DFT results

DFT (PBE) gives thortveitite-type indium germanate (110) (5.3 Å film) an electron affinity χ of 5.84 eV.
PET-OMat-S (machine-learned potential) gives a Pb-on-Al substitution in GaAlO$_3$ (#148) (1 in 8) a substitutional energy of 7.73 eV.
LAK gives a neutral Se-on-Pt antisite in SnPtS2Se2 (P3m1) (24-atom cell, from the pure elements) (remark: doubtful: it includes the strain energy of another functional's geometry) a defect formation enthalpy ΔH$_f$ of 2.90 eV.
DFT (PBEsol) predicts that Sc$_3$In (111) (#221) (10.3 Å film) has a mean nearest-neighbour distance of 3.116 Å, a slab thickness d between the centres of the outermost atoms of 7.792 Å and a closest atom–atom distance of 3.102 Å.
HSE06@PBE gives an isolated sheet of δ-gallium selenide (2 layers) a calculated band gap of 2.20 eV. In the lab, GaSe (P63mc) shows a band gap of 3.5 eV (film, 1 layer, 77 K, scanning tunnelling spectroscopy).
DFT (PBEsol) gives PbCdTe$_2$ (11$\bar{2}$0) (#166) (8.8 Å film) an ionization energy of 4.74 eV.
PBE+D3(BJ) predicts that an isolated sheet of indium monosulfide (#12) (1 layer) has a calculated E$_g$^dir of 2.203 eV. As measured, bulk InS (orthorhombic, Pnnm) has a smallest direct gap of 2.58 eV (single crystal, 10 K, optical absorption).
r2SCAN+rVV10 predicts that ScGaAl$_2$P$_4$ (110) (#123) (7.7 Å film) (remark: doubtful) has an average DOS within approximately ±0.2 eV of the Fermi level of 0.230 states/eV per atom.
DFT (LDA) gives CuInPI (#24) a calculated highest occupied to lowest unoccupied eigenvalue gap of 0.167 eV.
DFT (PBEsol) gives Cs2LiGaH6 (P-3m1) a heat of formation of -0.24 eV/atom.
PBE0@PBE gives rocksalt lead telluride (110) (#225) (13.6 Å film) an ionization energy of 5.31 eV. Experiment gives PbTe (Fm-3m) an ionisation energy of 5 eV (sum of gap and electron affinity).
DFT (r2SCAN) predicts that Bi$_4$Se$_4$IBr$_3$ (#6) has an average nearest-neighbor distance around I (CN = 2) of 3.230 Å and an average nearest-neighbor distance around Br (CN = 2) of 3.055 Å.
PBE+D3(BJ) predicts that an isolated sheet of VPBr (#186) (2 layers) has an average DOS within approximately ±0.2 eV of the Fermi level of 0.862 states/eV per atom, a spin polarisation in the vicinity of the Fermi level of -24.79 % and a largest on-site spin moment of 0.346 μ_B.
PET-OMat-S (machine-learned potential) predicts that PbSnSTe (R3m) has a softest optical mode frequency at q = 0 (negative if unstable) of 29.24 cm-1.
DFT (r2SCAN) predicts that Pt substituting for Cu (site 2 of 2) in Ti3Cu2Al2 (I4mm) (25% Pt) (remark: doubtful: two programs disagree under PBEsol) has a c lattice constant of 25.00 Å.
DFT (PBEsol) gives Zr$_3$Te$_2$S (10$\bar{1}$0) (#155) (9.2 Å film) a WF of 3.66 eV.
DFT (PBE) gives sphalerite-type cadmium selenide a mean atomic volume of 29.8 Å3/atom. Experimentally, CdSe (P63mc) has a volume of 28.05 Å³/atom (diffraction).
PET-MAD-S 1.6 (machine-learned potential) gives the neutral Cu vacancy (next to 4 Al and 8 Pt) in Pt$_5$AgCu$_3$Al$_3$ (#10) (24-atom cell, from the pure elements) a defect formation enthalpy ΔH$_f$ of 0.98 eV.
DFT (PBEsol) predicts that the (11-20) surface of CoPtNi (P3m1) (6.5 Å film) has a γ$_{surf}$ of 2.37 J/m^2.
DFT (PBEsol) predicts that TaWN$_2$ (100) (#44) (5.8 Å film) has a γ$_{surf}$ of 2.69 J/m^2.
DFT (PBEsol) predicts that the (100) surface of Fe3Co (Pmma) (5.9 Å film) has a WF of 4.97 eV.
DFT (PBE) predicts that the (100) surface of ZrGa3 (I4/mmm) (3.9 Å film) has an average DOS within approximately ±0.2 eV of the Fermi level of 0.729 states/eV per atom.
DFT (PBE) gives Cu substituting for Pd in K2PdBr4 (P4/mmm) (25% Cu) a cell spin magnetic moment of 1 μ_B and a largest on-site spin moment of 0.448 μ_B.
DFT (LDA) predicts that chalcopyrite CaGeN$_2$ has a heat of formation of -0.99 eV/atom.
DFT (PBE) gives dhcp cobalt (10$\bar{1}$0) (8.6 Å film) a γ$_{surf}$ of 2.27 J/m^2. In experiments on Co (Fm-3m), the mean surface energy is 2.282 J/m² (high temperature, near melting point).
hybrid DFT (HSE06) predicts that TaNbP$_2$ (#7) has a calculated band gap of 0.00 eV.
DFT (PBE) predicts that Ge$_3$Si (11$\bar{2}$0) (#156) (8.0 Å film, hydrogen-capped) has an ionization energy of 4.74 eV.
DFT (PBEsol) gives the (11-20) surface of TiP-type ZrAs (P63/mmc) (7.6 Å film) a γ$_{surf}$ of 1.59 J/m^2.
SCAN predicts that fluorite-type strontium chloride (110) (#225) (17.1 Å film) has an ionization energy of 6.47 eV.
PW91 predicts that fcc indium (001) (21.6 Å film) has a WF of 4.06 eV. As measured, In (phase not stated) has a work function of 4.12 eV (polycrystal or average over low-index faces).
DFT (r2SCAN) predicts that the neutral Pb vacancy (next to 4 Ge) in GePb$_2$ (#119) (30-atom cell, Pb-rich) has a defect formation enthalpy ΔH$_f$ of 1.61 eV.
DFT (PBE) predicts that a neutral In vacancy (site 4 of 5) in In5As2Sb3 (Cm) (30-atom cell) has a mean radial displacement of the defect's first coordination shell (positive outward) of -0.491 Å and a largest displacement magnitude among host-lattice atoms of 0.551 Å.